Relaxed structures from a DFT study of Sc on Ti's site in BaTiO3 (P4mm)

They can include metastable forms and reference structures, such as a clean host or a free molecule. Learned potentials proposed many of the starting structures, and made any amorphous part.

A periodic cell (Ba12O36ScTi11, charge -1), relaxed in r2SCAN with forces of up to 0.18 eV/Å left:
60
Lattice="-3.972 -7.944 -4.1134 3.972 -7.944 4.1134 -7.944 3.972 4.1134" pbc="T T T"
Ti -5.963 -5.959 -2.156
O -1.984 -11.936 -1.991
O -3.974 -9.953 -2.011
O -1.984 -8.043 -2.001
O -5.973 -7.949 -1.999
O -7.959 -5.952 -2.002
O -4.069 -5.956 -2.008
O -1.98 -3.876 -1.999
Ba -3.995 -7.965 -0.02
Ba -7.958 -3.971 -0.03
Ba -3.98 -3.961 -0.022
O -2.007 -13.898 0.105
O -5.952 -9.928 0.118
O -1.977 -9.938 0.113
O -9.931 -5.981 0.096
O -1.988 -5.958 0.127
O -5.967 -5.948 0.115
O -5.935 -1.985 0.097
O -1.984 -1.976 0.126
Ti -5.968 -9.933 2.035
Ti -1.992 -9.936 1.961
Ti -9.94 -5.962 1.952
Ti -5.97 -5.958 1.963
Ti -1.996 -5.962 1.978
Sc -9.936 -1.99 2.008
Ti -5.965 -1.988 1.955
Ti -1.997 -1.985 1.981
O -5.948 -11.929 2.094
O -1.999 -11.903 2.113
O -7.953 -9.929 2.092
O -3.949 -9.922 2.088
O 0.004 -9.909 2.096
O -5.946 -7.927 2.096
O -1.988 -7.94 2.114
O 1.991 -7.922 2.122
O -7.932 -5.977 2.104
O -3.965 -5.963 2.106
O -0.005 -5.96 2.099
O -5.934 -3.977 2.105
O -1.99 -3.979 2.114
O -7.85 -1.988 2.102
O -3.951 -1.994 2.11
O -5.936 0.004 2.101
O -5.955 -9.929 4.061
Ba -7.944 -7.949 4.08
Ba -3.982 -7.946 4.086
Ba 0.002 -7.941 4.086
Ba -7.936 -3.98 4.092
Ba -3.965 -3.96 4.098
Ba -0.016 -3.966 4.09
Ba -7.938 0.01 4.093
Ba -3.967 -0.012 4.092
O -1.984 -5.965 4.215
O -5.954 -5.936 4.211
O -5.954 -1.984 4.221
Ti -5.962 -5.958 6.065
Ti -1.988 -5.963 6.074
Ti -5.965 -1.987 6.073
O -3.957 -5.94 6.217
Ba -3.972 -3.969 8.198

A periodic cell (Ba12O36ScTi11, charge +1), relaxed in r2SCAN with forces of up to 0.23 eV/Å left:
60
Lattice="-3.972 -7.944 -4.1134 3.972 -7.944 4.1134 -7.944 3.972 4.1134" pbc="T T T"
O -3.723 -5.947 -2.501
Ti -6.103 -5.958 -2.212
O -1.98 -11.924 -2.024
O -3.955 -9.939 -2.029
O -5.894 -7.895 -2.004
O -7.917 -5.937 -2.026
O -1.906 -8.062 -1.926
O -1.9 -3.859 -1.915
Sc -1.789 -5.967 -1.787
Ba -0.086 -11.812 -0.077
O -5.932 -9.922 0.048
Ba -3.955 -7.964 0.004
Ba -7.934 -3.98 -0.013
Ba -3.955 -3.963 -0.001
O -2.034 -13.89 0.065
O -9.917 -5.95 0.073
O -5.875 -5.971 0.074
O -5.903 -1.998 0.098
O -1.998 -1.977 0.122
O -2.028 -9.933 0.177
O -2.025 -5.973 0.202
Ti -6.004 -9.937 1.84
Ti -5.941 -5.959 1.943
Ti -9.94 -5.934 1.935
Ti -2.016 -9.932 2.012
O -7.889 -5.978 2.049
Ti -5.899 -1.988 1.952
Ti -1.983 -1.992 1.955
O -1.934 -11.96 2.138
O -5.946 -11.879 2.139
O 0.006 -9.924 2.102
O -5.941 -8.002 2.134
O 1.988 -7.921 2.094
O -3.967 -5.985 2.147
Ti -1.989 -5.966 2.076
O -0.02 -5.957 2.102
O -5.906 -3.989 2.092
O -1.979 -3.962 2.126
O -7.784 -1.991 2.053
O -3.928 -1.967 2.114
O -5.917 0.032 2.097
O -4.003 -9.948 2.189
O -1.989 -7.958 2.159
Ba 3.894 -8.022 4.043
Ba -3.994 -7.952 4.107
Ba 0.002 -7.949 4.079
Ba -7.907 -4.017 4.141
Ba -3.993 -3.982 4.076
Ba 0.007 -3.962 4.076
Ba -7.905 0.022 4.145
Ba -3.97 0.017 4.073
O -5.957 -5.964 4.22
O -1.986 -5.945 4.21
O -5.96 -1.982 4.21
O -6.633 -9.917 4.604
Ti -6.005 -5.993 6.078
Ti -2.06 -5.964 6.083
Ti -5.958 -1.993 6.068
O -3.927 -5.936 6.188
O -3.959 -1.986 6.155

A periodic cell (Ba12O36ScTi11, charge +1), relaxed in r2SCAN with forces of up to 0.28 eV/Å left:
60
Lattice="-3.972 -7.944 -4.1134 3.972 -7.944 4.1134 -7.944 3.972 4.1134" pbc="T T T"
Ti -6.182 -5.956 -2.089
O -1.993 -11.892 -2.001
O -3.967 -9.924 -1.994
O -5.98 -7.914 -1.953
O -2.144 -7.873 -1.995
O -3.39 -7.013 -2.019
O -7.97 -5.901 -2.012
Ba -0.038 -7.909 -0.026
Ba -7.956 -3.948 -0.029
Ba -3.958 -3.923 0.03
Ba -0.016 -3.928 -0.008
O -5.956 -9.921 0.125
O -1.973 -9.946 0.114
O -9.957 -5.962 0.111
O -5.927 -5.929 0.054
O -1.961 -5.895 0.14
O -5.906 -1.972 0.088
O -1.92 -13.909 0.192
Ba -4.032 -8.018 0.169
O -1.989 -1.948 0.15
Ti -5.973 -5.933 1.942
Ti -5.911 -1.98 1.933
Ti -2.002 -9.911 1.972
Ti -9.987 -6.058 1.963
Ti -2.006 -5.898 1.973
Ti -1.986 -1.917 2.004
Sc -9.753 -1.808 1.984
O -1.833 -11.996 2.14
O -5.981 -11.913 2.104
O 1.896 -11.776 2.097
Ti -6.042 -9.984 2.054
O -3.898 -9.987 2.112
O -7.954 -9.905 2.091
O 0.02 -9.864 2.086
O -1.978 -7.951 2.103
O 1.977 -7.899 2.079
O -6.002 -7.849 2.092
O -3.977 -5.936 2.098
O 0.022 -5.938 2.129
O -8.009 -5.838 2.078
O -1.97 -3.977 2.129
O -5.929 -3.94 2.09
O -7.795 -1.961 2.095
O -3.942 -1.975 2.118
O -5.917 0.038 2.099
O -5.931 -9.862 4.029
Ba -3.96 -7.912 4.02
Ba -7.979 -7.92 4.054
Ba -0.009 -7.922 4.077
Ba -0.04 -3.952 4.112
Ba -3.968 -3.941 4.064
Ba -3.976 -0.011 4.11
O -1.995 -5.952 4.216
O -5.989 -5.903 4.172
O -5.964 -1.957 4.235
Ti -6.041 -5.914 6.011
Ti -2.1 -5.992 6.056
Ti -6.006 -2.01 6.06
O -3.982 -5.974 6.165
Ba -4.034 -4.024 8.087

A periodic cell (Ba12O36ScTi11, charge +1), relaxed in r2SCAN with forces of up to 0.22 eV/Å left:
60
Lattice="-3.972 -7.944 -4.1134 3.972 -7.944 4.1134 -7.944 3.972 4.1134" pbc="T T T"
Ti -5.959 -5.968 -2.141
O -5.971 -7.958 -2.003
O -8.015 -5.951 -1.952
O -4.063 -6.001 -2.014
O -3.956 -10.014 -1.908
Ti -2.067 -10.142 -1.764
Ba -7.837 -3.915 -0.074
Ba 0.021 -11.966 0.025
Ba -4.046 -7.962 0.026
Ba -3.967 -3.983 -0.005
Ba -0.032 -3.974 -0.013
O -2.04 -13.873 0.118
O -5.979 -9.929 0.082
O -1.958 -9.926 0.077
O -5.982 -5.954 0.109
O -1.964 -6.046 0.054
O -1.963 -1.991 0.137
O -5.906 -1.949 0.055
O -9.916 -5.26 0.614
O -9.914 -4.238 1.733
Ti -2.033 -5.974 1.931
Ti -6.037 -9.953 2.033
Ti -6.022 -5.979 1.965
Sc -9.929 -1.955 1.982
Ti -5.962 -1.992 1.994
Ti -2.018 -1.994 2.006
O -1.958 -11.899 2.101
O 2.013 -11.851 2.088
O -7.953 -9.923 2.077
O -3.898 -9.929 2.068
Ti -2.012 -9.917 2.096
O 0.048 -9.92 2.089
O -1.944 -7.963 2.096
O -5.931 -7.938 2.079
O 1.993 -7.922 2.078
O -3.923 -5.987 2.077
O 0.037 -5.959 2.071
O -5.926 -3.963 2.09
O -1.976 -4.019 2.078
O -7.845 -2.012 2.072
O -3.95 -1.992 2.101
O -7.893 -6.019 2.192
O -5.951 0.032 2.166
O -5.951 -9.938 4.018
Ba -3.991 -7.953 4.061
Ba 0.028 -7.954 4.102
Ba 3.85 -7.893 4.061
O -1.984 -5.999 4.141
Ba -7.923 -3.994 4.101
Ba -3.971 -3.966 4.051
Ba -3.957 -0.006 4.095
O -5.912 -5.947 4.229
Ba -0.058 -4.007 4.153
O -5.955 -1.996 4.181
Ti -2 -5.957 5.937
Ti -6.018 -2.054 6.036
Ti -5.971 -5.979 6.073
O -1.989 -3.997 6.163
O -5.937 -0.018 6.154
O -3.912 -5.945 6.274

A periodic cell (Ba26O78ScTi25, charge +1), relaxed in r2SCAN with forces of up to 0.12 eV/Å left:
130
Lattice="11.9159 3.972 0 0 11.9159 -4.1134 3.972 0 12.3402" pbc="T T T"
O 5.989 13.898 -4.014
Ti 5.94 9.932 -2.157
Ti 9.901 9.937 -2.172
Ti 1.984 9.944 -2.145
Ti 9.933 13.882 -2.149
O 1.989 7.902 -1.994
O 5.959 7.932 -2.005
O 3.997 9.893 -1.995
O 7.944 9.926 -2.011
O 11.901 9.941 -2.023
O 5.987 11.908 -2.003
O 9.918 11.92 -2.001
O 7.98 13.923 -1.984
O 11.91 13.881 -1.999
O 2.05 11.797 -1.914
Ba 7.916 3.957 -0.054
Ba 7.911 7.962 -0.052
Ba 11.834 8.047 -0.07
Ba 3.952 3.988 -0.015
Ba 3.961 7.94 -0.024
Ba 4.013 11.861 0.043
Ba 7.939 11.913 -0.02
Ba 11.912 11.914 -0.021
O 1.981 5.96 0.125
O 5.938 5.953 0.118
O 9.864 5.961 0.058
O 1.984 9.899 0.142
O 5.961 9.927 0.132
O 9.896 9.95 0.131
O 9.929 13.9 0.12
O 1.278 1.989 0.507
O 12.142 5.96 1.628
Ti 6.012 1.985 1.945
Ti 9.774 5.957 1.899
Ti 1.95 5.942 1.977
Ti 5.877 5.953 1.958
Ti 1.975 9.895 1.98
Ti 5.956 9.914 1.978
Ti 9.909 9.941 1.972
Ti 9.913 13.902 1.961
O 4.115 1.991 2.072
O 5.988 3.994 2.113
O 9.978 4.02 2.104
O 3.992 5.996 2.117
O 7.956 5.968 2.087
O 5.976 7.945 2.121
O 9.974 7.903 2.105
O 1.982 7.965 2.143
O 3.98 9.928 2.121
O 7.949 9.916 2.129
O 11.896 9.948 2.118
O 5.964 11.914 2.117
O 9.915 11.914 2.12
O 11.898 13.905 2.117
O 2.05 4.09 2.211
Sc 2.169 1.985 2.336
Ba 11.918 3.923 4.123
Ba 7.952 3.976 4.096
Ba 3.971 7.95 4.105
Ba 7.946 7.946 4.098
Ba 11.914 7.988 4.123
Ba 3.952 11.886 4.095
Ba 7.938 11.903 4.095
Ba 11.893 11.921 4.099
O 5.963 1.986 4.231
Ba 4.016 4.016 4.162
O 5.966 5.965 4.234
O 10.016 5.96 4.183
O 5.961 9.939 4.249
O 9.919 9.93 4.236
O 13.887 13.889 4.226
O 1.939 1.985 4.325
O 13.9 9.959 4.257
O 9.881 13.899 4.257
Ti 5.96 1.982 6.064
Ti 5.964 5.963 6.081
Ti 9.944 5.96 6.052
Ti 5.948 9.923 6.09
Ti 9.912 9.935 6.083
Ti 13.89 9.935 6.088
Ti 9.897 13.903 6.099
Ti 13.871 13.883 6.061
O 3.969 1.986 6.241
O 7.942 1.989 6.223
O 5.963 3.979 6.226
O 9.928 3.976 6.214
Ti 13.894 5.944 6.202
O 3.98 5.967 6.228
O 7.961 5.962 6.197
O 5.967 7.948 6.233
O 9.927 7.943 6.215
O 3.964 9.909 6.209
O 7.935 9.937 6.232
O 11.903 9.93 6.219
O 9.902 11.915 6.237
O 13.89 11.92 6.237
O 11.897 13.89 6.211
O 13.895 3.973 6.258
O 11.903 5.96 6.257
O 13.898 7.951 6.254
O 5.937 11.95 6.269
Ba 3.957 3.997 8.204
Ba 7.946 3.984 8.197
Ba 11.886 3.955 8.217
Ba 3.975 7.939 8.207
Ba 7.941 7.943 8.205
Ba 11.893 7.95 8.212
Ba 7.933 11.892 8.224
Ba 11.903 11.908 8.195
Ba 15.81 15.783 8.164
O 5.961 1.984 8.285
O 5.965 5.942 8.348
O 9.911 5.953 8.343
O 13.88 5.956 8.32
O 5.96 9.92 8.34
O 9.911 9.935 8.337
O 13.89 9.945 8.332
O 13.873 13.882 8.35
Ti 5.9 1.988 10.073
Ti 5.948 5.98 10.195
Ti 9.911 5.96 10.182
Ti 13.876 5.954 10.193
O 3.953 1.977 10.278
O 9.903 3.965 10.35
O 13.88 3.964 10.32
O 7.934 5.937 10.343
O 11.904 5.946 10.318
O 13.882 7.946 10.315
O 7.878 1.978 10.427
O 5.934 3.92 10.381

A periodic cell (Ba26O78ScTi25, charge +1), relaxed in r2SCAN with forces of up to 0.11 eV/Å left:
130
Lattice="11.9159 3.972 0 0 11.9159 -4.1134 3.972 0 12.3402" pbc="T T T"
O 1.993 11.649 -2.403
Ti 5.908 9.93 -2.126
Ti 9.887 9.929 -2.15
Ti 9.887 13.898 -2.126
O 1.983 7.931 -2.035
O 5.966 7.922 -1.987
O 7.953 9.913 -1.997
O 11.916 9.926 -1.988
O 5.973 11.901 -1.991
O 9.918 11.897 -1.987
O 7.968 13.888 -1.973
O 4 9.867 -1.898
O 11.914 13.831 -1.885
Ti 1.919 9.723 -1.748
O 1.976 2 -0.088
Ba 3.977 3.971 -0.031
Ba 7.928 3.973 -0.019
Ba 4.014 7.892 0.043
Ba 7.935 7.934 -0.022
Ba 11.884 7.937 -0.034
Ba 4.018 11.907 0.022
Ba 7.928 11.906 -0.009
O 5.997 2.005 0.126
O 5.955 5.943 0.133
O 1.973 5.982 0.114
O 9.877 5.968 0.127
O 5.969 9.922 0.129
O 9.909 9.912 0.142
O 1.977 9.954 0.108
Ba 11.835 11.851 0.061
O 9.91 13.895 0.15
Sc 1.973 2.048 1.965
Ti 5.945 1.983 1.977
Ti 5.965 5.939 1.977
Ti 1.976 5.953 1.959
Ti 9.912 5.952 1.974
Ti 5.961 9.914 1.964
Ti 9.901 9.902 1.984
Ti 9.895 13.893 1.991
O 4.05 1.95 2.113
O 9.909 3.949 2.124
O 1.973 4.05 2.104
O 5.957 3.973 2.137
O 11.818 5.921 2.116
O 3.963 5.966 2.125
O 7.909 5.953 2.146
O 5.949 7.946 2.116
O 9.906 7.945 2.135
O 1.974 7.977 2.121
Ti 1.972 9.923 2.111
O 3.952 9.934 2.11
O 7.931 9.932 2.133
O 11.896 9.937 2.129
O 5.942 11.916 2.114
O 9.914 11.918 2.132
O 11.925 13.907 2.123
Ba 3.978 3.974 4.104
Ba 7.92 3.97 4.116
Ba 11.836 3.967 4.149
Ba 3.961 7.915 4.1
Ba 7.938 7.923 4.102
Ba 11.893 7.944 4.103
Ba 7.939 11.938 4.092
Ba 11.89 11.898 4.111
Ba 3.958 11.953 4.088
O 1.971 1.896 4.201
O 5.942 9.914 4.162
O 13.89 9.941 4.245
O 9.943 13.907 4.221
O 13.91 13.899 4.195
O 5.962 1.988 4.266
O 5.941 5.985 4.277
O 9.898 5.961 4.261
O 9.901 9.919 4.255
Ti 5.944 9.949 5.949
Ti 5.945 1.981 6.12
Ti 13.879 5.949 6.072
Ti 5.941 5.954 6.118
Ti 9.897 5.962 6.103
Ti 9.921 9.929 6.091
Ti 13.891 9.924 6.08
Ti 9.917 13.922 6.064
Ti 13.875 13.903 6.086
O 3.952 1.987 6.216
O 5.942 3.99 6.239
O 9.92 3.978 6.237
O 13.887 3.968 6.239
O 3.956 5.969 6.243
O 11.905 5.962 6.219
O 13.891 7.931 6.195
O 9.908 7.955 6.243
O 11.899 9.926 6.234
O 5.947 11.892 6.181
O 9.943 11.92 6.217
O 13.901 11.928 6.224
O 11.944 13.901 6.214
O 7.94 1.992 6.25
O 7.926 5.977 6.256
O 5.943 8.007 6.313
O 3.998 9.943 6.258
O 7.892 9.945 6.268
Ba 3.956 3.955 8.206
Ba 7.921 3.963 8.219
Ba 11.89 3.99 8.217
Ba 3.931 7.937 8.227
Ba 7.942 7.951 8.236
Ba 11.896 7.953 8.209
Ba 11.906 11.914 8.217
Ba 8.043 11.985 8.16
O 5.945 1.988 8.336
O 5.94 5.964 8.345
O 9.904 5.973 8.343
O 13.872 5.961 8.322
O 13.897 9.935 8.342
O 9.903 9.925 8.361
O 13.909 13.894 8.356
O 5.961 10.613 8.839
Ti 5.928 5.867 10.191
Ti 9.911 5.973 10.19
Ti 13.867 5.975 10.165
Ti 5.932 1.947 10.26
O 3.935 1.983 10.307
O 7.971 1.989 10.307
O 5.948 3.985 10.317
O 9.932 3.967 10.336
O 13.882 3.961 10.316
O 7.931 5.954 10.349
O 11.901 5.95 10.327
O 13.893 7.934 10.332
Ba 15.771 4.031 12.278

A periodic cell (Ba26O78ScTi25, charge -1), relaxed in r2SCAN with forces of up to 0.17 eV/Å left:
130
Lattice="11.9159 3.972 0 0 11.9159 -4.1134 3.972 0 12.3402" pbc="T T T"
O 5.98 13.896 -4.023
Ti 1.98 9.927 -2.174
Ti 5.952 9.929 -2.166
Ti 9.923 9.928 -2.164
Ti 9.923 13.903 -2.168
O 1.987 7.919 -2.011
O 5.963 7.936 -2.014
O 3.988 9.907 -2.021
O 7.949 9.919 -2.014
O 11.912 9.923 -2.013
O 1.986 11.814 -2.012
O 5.98 11.9 -2.016
O 9.926 11.906 -2.014
O 7.968 13.893 -2.007
O 11.909 13.879 -2.019
O 1.984 1.983 -0.054
Ba 3.97 3.968 -0.041
Ba 7.937 3.971 -0.038
Ba 3.973 7.948 -0.037
Ba 7.933 7.949 -0.037
Ba 11.914 7.942 -0.041
Ba 3.983 11.905 -0.025
Ba 7.941 11.918 -0.031
Ba 11.911 11.92 -0.037
O 1.983 5.978 0.094
O 5.955 5.962 0.1
O 9.902 5.961 0.088
O 1.987 9.923 0.113
O 5.958 9.933 0.107
O 9.924 9.934 0.104
O 9.932 13.904 0.11
Ti 5.957 1.982 1.941
Ti 1.982 5.959 1.941
Ti 5.953 5.957 1.946
Ti 9.919 5.956 1.938
Ti 9.925 9.928 1.947
Sc 1.981 1.985 2.012
Ti 1.983 9.927 1.953
Ti 5.954 9.927 1.954
Ti 9.925 13.898 1.953
O 4.073 1.982 2.104
O 5.974 3.982 2.097
O 9.908 3.964 2.095
O 1.984 4.075 2.106
O 3.977 5.983 2.099
O 7.917 5.968 2.107
O 11.808 5.962 2.103
O 1.985 7.976 2.115
O 5.958 7.956 2.101
O 9.904 7.962 2.098
O 3.975 9.94 2.104
O 7.939 9.943 2.103
O 11.901 9.956 2.098
O 5.957 11.918 2.108
O 9.924 11.926 2.104
O 11.915 13.911 2.103
Ba 3.984 3.978 4.088
Ba 7.936 3.968 4.083
Ba 11.901 3.959 4.085
Ba 3.969 7.947 4.08
Ba 7.936 7.944 4.08
Ba 11.898 7.954 4.084
Ba 3.98 11.923 4.086
Ba 7.933 11.922 4.085
Ba 11.914 11.919 4.08
O 1.982 1.987 4.244
O 5.969 1.984 4.241
O 5.952 5.958 4.225
O 9.911 5.958 4.231
O 5.957 9.919 4.216
O 9.928 9.93 4.224
O 13.899 9.941 4.231
O 9.94 13.9 4.214
O 13.903 13.907 4.226
Ti 5.955 1.983 6.091
Ti 5.952 5.958 6.071
Ti 9.92 5.954 6.069
Ti 13.898 5.956 6.087
Ti 5.951 9.927 6.064
Ti 9.924 9.928 6.067
Ti 13.897 9.927 6.067
Ti 9.925 13.899 6.061
Ti 13.896 13.902 6.069
O 3.969 1.989 6.22
O 7.95 1.99 6.222
O 5.956 3.975 6.22
O 9.928 3.975 6.219
O 13.901 3.982 6.223
O 3.97 5.956 6.217
O 7.941 5.958 6.22
O 11.912 5.96 6.216
O 5.956 7.937 6.213
O 9.928 7.944 6.219
O 13.899 7.947 6.22
O 3.973 9.926 6.216
O 7.948 9.925 6.215
O 11.916 9.928 6.216
O 5.958 11.891 6.199
O 9.934 11.912 6.216
O 13.902 11.916 6.22
O 11.924 13.899 6.211
Ba 3.98 3.963 8.2
Ba 7.931 3.962 8.199
Ba 11.911 3.97 8.194
Ba 3.964 7.935 8.193
Ba 7.942 7.936 8.192
Ba 11.911 7.941 8.194
Ba 3.969 11.918 8.187
Ba 7.939 11.915 8.186
Ba 11.921 11.91 8.191
O 5.958 1.983 8.341
O 5.955 5.963 8.324
O 9.927 5.955 8.333
O 13.89 5.958 8.329
O 5.957 9.906 8.314
O 9.934 9.925 8.329
O 13.899 9.922 8.333
O 13.9 13.899 8.327
Ti 5.952 5.959 10.173
Ti 9.925 5.957 10.178
Ti 13.896 5.957 10.18
O 3.95 1.983 10.309
Ti 5.952 1.984 10.255
O 7.968 1.981 10.309
O 5.958 3.984 10.312
O 9.933 3.969 10.328
O 13.9 3.971 10.33
O 7.948 5.953 10.326
O 11.911 5.955 10.322
O 13.898 7.941 10.33

A periodic cell (Ba12O36ScTi11, charge +1), relaxed in HSE06 with forces of up to 0.12 eV/Å left:
60
Lattice="-3.972 -7.944 -4.1134 3.972 -7.944 4.1134 -7.944 3.972 4.1134" pbc="T T T"
Ti -5.954 -5.968 -2.157
O -5.972 -7.962 -1.996
O -8.013 -5.952 -1.95
O -4.067 -5.996 -2.015
O -3.949 -10.022 -1.881
Ti -2.113 -10.145 -1.762
Ba -7.853 -3.917 -0.102
Ba -4.083 -7.964 0.03
Ba -3.987 -3.977 -0.03
Ba -0.041 -3.982 -0.037
O -2.037 -13.878 0.15
O -5.974 -9.932 0.133
O -1.951 -9.922 0.075
O -5.988 -5.955 0.128
O -1.963 -6.048 0.053
O -5.906 -1.954 0.081
O -1.958 -1.992 0.174
O -9.908 -5.213 0.672
O -9.903 -4.236 1.755
Ti -6.054 -5.992 1.944
Ti -2.053 -5.968 1.899
Ti -5.991 -2.008 1.946
Ti -6.087 -9.968 2.028
O -9.906 -7.946 2.049
Ti -2.053 -1.989 1.984
Sc -9.935 -1.936 1.957
O -1.949 -11.89 2.102
O -7.94 -9.919 2.095
O -3.849 -9.923 2.073
Ti -2.029 -9.91 2.051
O 0.084 -9.916 2.09
O -1.926 -7.971 2.086
O -5.918 -7.928 2.082
O 2.006 -7.912 2.093
O -3.899 -5.989 2.064
O 0.052 -5.962 2.073
O -1.974 -4.031 2.074
O -5.914 -3.948 2.088
O -7.842 -2.011 2.074
O -3.931 -1.997 2.112
O -7.865 -6.011 2.202
O -5.942 0.031 2.168
O -5.945 -9.923 4.026
Ba -3.994 -7.951 4.036
Ba -3.974 -3.971 4.041
Ba -7.917 -7.987 4.121
Ba 0.012 -7.958 4.079
Ba 3.865 -7.9 4.056
Ba -7.908 -4.005 4.09
Ba -3.959 -0.024 4.077
O -1.986 -6.003 4.161
O -5.894 -5.942 4.25
Ba -0.086 -4.02 4.16
O -5.956 -2.001 4.214
Ti -2.007 -5.974 5.93
Ti -5.977 -5.983 6.049
Ti -6.039 -2.065 6.019
O -5.922 -7.873 6.205
O -1.983 -3.99 6.164
O -3.893 -5.948 6.292

A periodic cell (Ba12O36ScTi11, charge -1), relaxed in HSE06 with forces of up to 0.16 eV/Å left:
60
Lattice="-3.972 -7.944 -4.1134 3.972 -7.944 4.1134 -7.944 3.972 4.1134" pbc="T T T"
Ti -5.965 -5.96 -2.177
O -1.983 -11.938 -1.987
O -3.969 -9.955 -2.001
O -1.982 -8.056 -1.996
O -5.972 -7.95 -1.992
O -7.961 -5.953 -1.993
O -4.083 -5.957 -2
Ba -7.956 -3.971 -0.052
Ba -4.002 -7.97 -0.028
Ba -3.986 -3.959 -0.036
O -2.008 -13.899 0.13
O -5.951 -9.928 0.149
O -1.976 -9.939 0.14
O -9.932 -5.982 0.128
O -1.987 -5.958 0.14
O -5.967 -5.949 0.139
O -5.932 -1.985 0.123
O -1.984 -1.976 0.155
Ti -2 -9.938 1.939
Ti -9.944 -5.96 1.938
Ti -5.973 -5.958 1.938
Ti -2.001 -5.964 1.948
Ti -5.968 -1.989 1.935
Ti -5.975 -9.935 2.019
Sc -9.939 -1.989 1.996
Ti -2.003 -1.986 1.961
O -5.949 -11.928 2.098
O -1.998 -11.899 2.118
O 1.993 -11.803 2.118
O -7.949 -9.929 2.097
O -3.945 -9.921 2.096
O 0.005 -9.905 2.104
O -5.945 -7.924 2.101
O -1.984 -7.937 2.112
O 1.991 -7.917 2.126
O -7.923 -5.977 2.112
O -3.958 -5.963 2.108
O -0.004 -5.96 2.102
O -5.932 -3.977 2.11
O -1.985 -3.982 2.116
O -7.833 -1.989 2.109
O -3.944 -1.995 2.122
O -5.935 0.005 2.108
O -5.955 -9.929 4.064
Ba -7.946 -7.951 4.062
Ba -3.979 -7.947 4.061
Ba -0.001 -7.942 4.072
Ba -7.937 -3.986 4.076
Ba -3.96 -3.962 4.081
Ba -0.016 -3.964 4.08
Ba -7.94 0.017 4.078
Ba -3.966 -0.011 4.08
O -1.982 -5.965 4.238
O -5.953 -5.932 4.238
O -5.954 -1.984 4.251
Ti -5.968 -5.958 6.048
Ti -1.989 -5.964 6.049
Ti -5.971 -1.986 6.055
O -3.952 -5.939 6.222
Ba -3.978 -3.97 8.178

A periodic cell (Ba12O36ScTi11, net moment 1 μB), relaxed in HSE06 with forces of up to 0.10 eV/Å left:
60
Lattice="-3.972 -7.944 -4.1134 3.972 -7.944 4.1134 -7.944 3.972 4.1134" pbc="T T T"
Ti -5.998 -5.834 -2.2
O -1.985 -11.925 -1.995
O -3.984 -9.917 -1.999
O -1.97 -8.051 -1.995
O -5.964 -7.927 -1.992
O -4.114 -6.061 -1.999
O -7.914 -5.989 -1.991
Ba -4.012 -7.978 0.012
Ba -7.972 -3.964 -0.039
Ba -3.994 -3.967 -0.034
O -2.013 -13.867 0.11
O -5.938 -9.938 0.149
O -1.974 -9.934 0.143
O -9.931 -5.975 0.131
O -1.992 -5.963 0.137
O -5.915 -1.979 0.125
O -1.968 -2 0.145
O -5.964 -5.928 0.153
Ti -2.022 -9.905 1.938
Ti -5.985 -5.955 1.942
Ti -2.021 -6.007 1.945
Ti -9.952 -5.944 1.934
Ti -5.989 -1.982 1.933
Ti -6.013 -9.946 2.029
Ti -1.988 -2.117 1.953
Sc -9.953 -2.004 1.999
O -5.925 -11.939 2.099
O -1.973 -11.904 2.112
O 1.97 -11.826 2.108
O -7.927 -9.926 2.091
O -3.905 -9.923 2.106
O 0.021 -9.901 2.105
O -5.933 -7.916 2.095
O -1.973 -7.933 2.108
O 2 -7.913 2.13
O -7.91 -5.965 2.115
O -3.933 -5.962 2.112
O 0.001 -5.954 2.093
O -1.983 -3.978 2.11
O -5.89 -3.948 2.117
O -7.839 -1.987 2.096
O -3.879 -1.919 2.123
O -5.929 0.004 2.111
Ba -7.941 -7.938 4.038
O -5.96 -9.936 4.064
Ba -4.002 -7.95 4.073
Ba 0 -7.944 4.061
Ba -7.929 -3.983 4.07
Ba -3.979 -3.962 4.105
Ba -0.031 -3.955 4.079
Ba -7.931 0.003 4.057
Ba -3.985 -0.009 4.127
O -1.971 -5.972 4.233
O -5.953 -5.931 4.241
O -5.952 -1.98 4.25
Ti -2.025 -5.979 6.042
Ti -6.008 -5.973 6.05
Ti -6.009 -1.983 6.057
O -3.931 -5.95 6.212
Ba -3.977 -3.971 8.148

A periodic cell (Ba12O36ScTi11, charge +1), relaxed in DD-RSH-CAM with forces of up to 0.13 eV/Å left:
60
Lattice="-3.972 -7.944 -4.1134 3.972 -7.944 4.1134 -7.944 3.972 4.1134" pbc="T T T"
Ti -5.952 -5.97 -2.156
O -5.972 -7.963 -1.992
O -8.021 -5.953 -1.959
O -4.073 -5.99 -2.016
O -3.947 -10.027 -1.872
Ti -2.111 -10.148 -1.752
Ba -7.861 -3.919 -0.104
Ba -4.084 -7.963 0.032
Ba -3.986 -3.976 -0.03
Ba -0.041 -3.982 -0.041
O -5.977 -9.932 0.145
O -1.952 -9.932 0.081
O -5.994 -5.958 0.138
O -1.96 -6.036 0.062
O -5.905 -1.959 0.082
O -2.035 -13.884 0.162
O -1.952 -1.99 0.188
O -9.911 -5.197 0.713
O -9.907 -4.235 1.797
Ti -6.053 -5.991 1.944
Ti -2.048 -5.971 1.899
Ti -5.987 -2.007 1.936
Ti -6.086 -9.968 2.029
Ti -2.025 -9.915 2.042
Ti -2.048 -1.993 1.986
Sc -9.933 -1.925 1.958
O -1.953 -11.891 2.103
O -7.941 -9.923 2.094
O -3.844 -9.925 2.073
O 0.082 -9.914 2.086
O -1.93 -7.972 2.078
O -9.91 -7.945 2.057
O -5.922 -7.931 2.081
O 2.005 -7.912 2.088
O -3.898 -5.989 2.058
O 0.054 -5.965 2.068
O -1.976 -4.029 2.073
O -5.919 -3.948 2.082
O -7.834 -2.005 2.068
O -3.93 -1.997 2.108
O -7.863 -6.016 2.208
O -5.943 0.032 2.151
O -5.949 -9.928 4.022
Ba -3.991 -7.953 4.024
Ba -3.975 -3.971 4.034
Ba -7.916 -7.988 4.116
Ba 0.016 -7.961 4.073
Ba 3.869 -7.902 4.054
Ba -7.906 -4.002 4.085
Ba -3.958 -0.028 4.071
O -1.985 -6.002 4.155
Ba -0.086 -4.022 4.159
O -5.956 -1.998 4.223
O -5.895 -5.94 4.252
Ti -2.007 -5.976 5.916
Ti -5.976 -5.979 6.04
Ti -6.033 -2.062 6.016
O -5.924 -7.862 6.2
O -1.986 -3.994 6.16
O -3.892 -5.949 6.279
